{"formula": "SrPbO3", "sg": "R-3c", "xc": "HSE06", "electron effective mass [electron masses]": 0.36}
{"formula": "Mn3Ga2Si", "sg": "Cmmm", "case": "at the lattice parameters of Mn3Al2Si", "xc": "r2SCAN+rVV10", "magnetic moment [μB per atom]": 1.28}
{"formula": "Zr8Zn4InGa3", "sg": "Immm", "case": "-4.5% biaxial strain in the (010) plane", "xc": "r2SCAN", "lattice constant a [Å]": 5.825, "lattice constant b [Å]": 8.390, "lattice constant c [Å]": 11.93, "density [g/cm³]": 7.490, "mean distance to the nearest neighbour [Å]": 2.890, "shortest distance from Zr to its first shell of neighbours [Å]": 2.892}
{"formula": "face-centered cubic Ar", "case": "external pressure of 2 GPa", "xc": "HSE06+D3", "remark": "doubtful", "hole mass (harmonic mean over directions) [m_e]": 1.952}
{"formula": "Y2ZnSb4", "sg": "P-4m2", "xc": "MS0", "density of states within about 0.2 eV of the Fermi level [states/eV per atom]": 0.319}
{"formula": "TlCoCl3", "sg": "P63/mmc", "case": "ferromagnetic alignment", "xc": "WC", "magnetic moment [μB per atom]": 0.60}
{"formula": "Ga6NP4As", "sg": "P3m1", "xc": "GFN1-xTB (tight binding)", "bulk modulus [GPa]": 69}
{"formula": "NbZrW2C4", "sg": "Imma", "case": "Imma order with 46% unlike pairs", "xc": "PBEsol", "volume [Å³ per atom]": 10.9}
{"formula": "KCaHf2O6", "sg": "Cmmm", "xc": "SevenNet-0 (machine-learned potential)", "volume [Å³ per atom]": 13.9}
{"formula": "SrY3Mg4", "sg": "P4/mmm", "xc": "mBEEF", "volume [Å³ per atom]": 29.5}
{"formula": "CuGeF6", "sg": "P-3", "xc": "r2SCAN", "remark": "doubtful", "volume [Å³ per atom]": 12.1}
{"formula": "Nb3Te2", "sg": "I4/mmm", "xc": "r2SCAN+D3(BJ)", "density of states within about 0.2 eV of the Fermi level [states/eV per atom]": 0.458}
{"formula": "MgPb2ZnTe4", "sg": "R3m", "xc": "PBEsol", "density [g/cm³]": 5.709, "mean distance to the nearest neighbour [Å]": 2.840, "lattice constant a [Å]": 4.460, "lattice constant c [Å]": 102.8, "mean distance from the Pb site to its 4 nearest neighbours [Å]": 3.116}
{"formula": "naphthalene (C10H8)", "xc": "r2SCAN+rVV10", "volume [Å³ per atom]": 9.0, "expt.": "volume 9.51 Å³/atom (293 K, diffraction)"}
{"formula": "PbCdSnSe3", "sg": "Imm2", "xc": "PBEsol", "volume [Å³ per atom]": 25.8}
{"formula": "Ag3ClI2", "sg": "Imm2", "xc": "evGW@r2SCAN", "calculated band gap [eV]": 2.99}